Computed values

* rhombohedral Sc4RuPd2Zn in R-3m, rhombohedral: DFT-LDA calculated E_gap 0.00 eV
* monoclinic C10H2I2O2S2 in P21/c, monoclinic, external pressure of 6 GPa: optB88-vdW direction-averaged hole mass m_h (harmonic mean) 2.693 m₀
* trigonal TiTaNbN3 in P3m1, trigonal: GGA-PBEsol ΔE_f -1.43 eV per atom
* orthorhombic Bi2GeO5 in Cmc21, orthorhombic: r²SCAN unit cell dimension a 15.73 Å, lattice parameter b 5.522 Å, unit-cell edge length c 5.399 Å, density 8.080 g/cc, nearest-neighbor distance averaged over all atoms 1.962 Å, distance from germanium to the closest atom in its first coordination shell 1.734 Å [expt.: a = 15.667, b = 5.493, c = 5.376 Å (diffraction, on the paper's own axes)]
* anticotunnite lithia, external pressure of 16 GPa: GGA-PBEsol mean atomic volume 6.6 Å3/atom [expt.: Li2O (Fm-3m) at ambient pressure: volume 8.19 Å³/atom (diffraction)]
* monoclinic Cs6GaBAs4 in C2, monoclinic: PET-MAD-S 1.6+D3(BJ) (machine-learned potential) mean atomic volume 41.5 Å3/atom
* cubic HfPdCdAl in F-43m, cubic: HISS minimum optical phonon frequency ω_min at the Γ point (imaginary modes negative) 91.05 1/cm
* BaPbHf2O6 in Fm-3m: DD-PBE0 calculated E_gap 4.69 eV